Calculated properties

In experiments on ZrSe3 (P21/m), the volume is 23.89 Å³/atom (diffraction).
Task: estimate the BLYP result for ZrSe₃ (space group #11) (remark: it relaxed far from the starting structure).
Answer: V/N 43.4 A^3/atom

Q: What does r2SCAN meta-GGA give for vacancy-ordered double perovskite Cs₂SnI₆ (remark: the highest polar mode's)?
A: The Γ-point TO mode frequency is 158 cm⁻¹.

In experiments on LiH (Fm-3m), the longitudinal speed of sound is 10.15 km/s (polycrystal, 298 K, 7Li isotope, Voigt average of single-crystal constants, ultrasound), the transverse speed of sound is 7.18 km/s (polycrystal, 298 K, 6Li isotope, ultrasound) and the Debye temperature is 1190 K (calorimetric, 7Li isotope, low-temperature value).
Q: What does optB88-vdW give for B1 LiH?
A: The v_L is 10.6 km/s, the shear sound velocity is 7.20 km/s and the θ_D is 1163 K.

Measurements on Mn3Sn (P63/mmc) find a bulk modulus of 64.5 GPa (hexagonal kagome, antiferromagnetic, single crystal, 300 K, resonant ultrasound spectroscopy).
Q: What does PET-OMat, Reuss's bound at 300 K, on a structure that the potential relaxed and DFT didn't give for Mn₃Sn (space group #194)?
A: The compression modulus is 86 GPa.